First-principles data

We ran r²SCAN on AsLa<sub>4</sub>PTe<sub>2</sub> [Pmm2, No. 25] (biaxial ε<sub>∥</sub> = -3%, (001) plane) and found that its mean atomic volume is 30.4 Å³ per atom.
We ran GGA-PBEsol on EuI<sub>3</sub> [P6<sub>3</sub>/m, No. 176] and found that its mean atomic volume is 37.1 Å³ per atom.
When CoRh<sub>3</sub>S<sub>4</sub>Sb<sub>4</sub> [R3, No. 146] is calculated with LDA (remark: doubtful: it includes the strain energy of another functional's geometry), the formation energy per atom is -0.66 eV atom⁻¹.
Experimentally, unstrained IrMo (Pmma) has a volume of 14.64 Å³/atom (diffraction). When IrMo [Pnma, No. 62] (uniaxially strained by -3% along [001]) is calculated with PET-OMAD-S (machine-learned potential), the mean atomic volume is 14.4 Å³ per atom.